Calculated properties

| compound | space group | system | experimental value | method | volume [Å³/atom] |
|---|---|---|---|---|---|
| FePt3Ni8 | P2/m | -3% biaxial strain in the (100) plane | - | SevenNet-l3i5 (machine-learned potential) | 11.8 |
| InGeS3 | C2/m | - | - | PET-OMat-S+D3(BJ) (machine-learned potential) | 22.3 |
| Ge1 Hf3 Si1 Ta1 | No. 40 | - | - | DFT (PBEsol) | 17.8 |
| Cr1 Nb9 | No. 123 | - | - | GFN1-xTB (tight binding) | 18.0 |
| Cd3 Cl3 Sb1 | No. 6 | - | - | DFT (PBEsol) | 33.6 |
| Pb7 Se3 Te4 | No. 166 | R-3m configuration, 29% heteroatomic pairs | - | DFT (r2SCAN) | 32.5 |
| ScAl2CNO | R-3m | - | - | MACE-MPA-0+D3(BJ) (machine-learned potential) | 11.0 |
| HfCoNiSi2 | Cccm | +2.4% biaxial strain in the (001) plane | - | DFT (r2SCAN) | 13.6 |
| Ag1 As2 In3 S2 | No. 115 | - | - | DFT-LDA | 25.3 |
| ordered InAs<sub>0.5</sub>Sb<sub>0.5</sub> | No. 129 | Pmmn before relaxation | - | SevenNet-0 (machine-learned potential) | 27.8 |
| Al1 Ga4 In1 N6 | No. 146 | under biaxial strain of -1% in the (11-20) plane | - | hybrid DFT (HSE06) | 11.6 |
| Fe1 Ni2 Pd6 | No. 69 | under biaxial strain of +1.2% in the (001) plane | - | DFT (PBEsol) | 13.5 |
| Mn3 Ta1 Zr2 | No. 123 | - | - | MACE-MPA-0 (machine-learned potential) | 15.7 |
| Nb1 O6 Sc1 Sr2 | No. 12 | - | - | hybrid DFT (HSE06) | 13.1 |
| Al4 Mn1 Pd2 | No. 166 | - | - | SevenNet-0 (machine-learned potential) | 15.4 |
| RuPt3GeSi3 | R3 | - | - | DFT (PBEsol) | 14.2 |
| B1 Ca1 Pd3 | No. 221 | - | - | PBEsol+U | 15.3 |
| Br2 Cu1 Fe1 I2 | No. 1 | under biaxial strain of -1% in the (010) plane | - | DFT (r2SCAN) | 33.3 |
| gold monoselenide | No. 87 | - | AuSe (C2/m): volume = 23.11 Å³/atom (diffraction) | DFT-LDA | 22.6 |
| Li2S | P63/mmc | - | Li2S (Fm-3m): volume = 15.62 Å³/atom (diffraction) | PET-OMat-S (machine-learned potential) | 15.7 |
| As2 S1 Se2 | No. 12 | at a pressure of 1 GPa | - | PET-OMAD-S+D3(BJ) (machine-learned potential) | 20.2 |
| C<sub>18</sub>H<sub>12</sub>N<sub>4</sub> | No. 2 | at a pressure of 1 GPa | C18H12N4 (P-1) at ambient pressure: volume = 11.19 Å³/atom (295 K, diffraction) | PET-OMAD-S+D3(BJ) (machine-learned potential) | 9.5 |
| Au1 Pd3 Ta4 | No. 6 | - | - | DFT (PBEsol) | 16.5 |
| Ge1 O4 Sc2 | No. 166 | at a pressure of 6 GPa | - | PET-MAD-S 1.6 (machine-learned potential) | 12.0 |